formula  symmetry  system  measured  functional  volume [Å³ per atom]
trigonal ordered In0.5Al0.5N  P3m1, trigonal  -  -  PET-MAD-S 1.6 (machine-learned potential)  12.9
alpha-Sn  -  -  volume 34.19 Å³/atom (diffraction)  GFN1-xTB (tight binding)  34.4
zinc-blende BP  -  uniaxial [111] strain of +1%  unstrained BP (F-43m): volume 11.77 Å³/atom (diffraction)  TPSS  11.8
trigonal SrAlSiH  P3m1, trigonal  -  -  DFT (PBEsol)  18.4
rhombohedral ordered GeS0.5Te0.5  R-3m, rhombohedral  -  -  PET-OMAD-S (machine-learned potential)  22.3
B2 NiAl  Pm-3m  -  volume 11.96 Å³/atom (diffraction)  DFT (PBEsol)  11.7
rhombohedral ZnGeN2  R-3m, rhombohedral  -  ZnGeN2 (Pna21): volume 11.40 Å³/atom (diffraction)  DFT (LDA)  9.3
InAlP2  P-4m2  -0.8% uniaxial strain along [110]  -  GFN1-xTB (tight binding)  23.7
Au5Pd  R32  -  -  optB86b-vdW  17.0
rhombohedral NiRu  R-3m, rhombohedral  -  -  DFT (PBEsol)  12.0
tetragonal ordered Si0.5Ge0.25Sn0.25  P-4m2, tetragonal  -  -  CHGNet 0.3.0 (machine-learned potential)  24.8
cubic LiPd2Sn  Fm-3m, cubic  -  volume 15.36 Å³/atom (diffraction)  optB88-vdW  16.5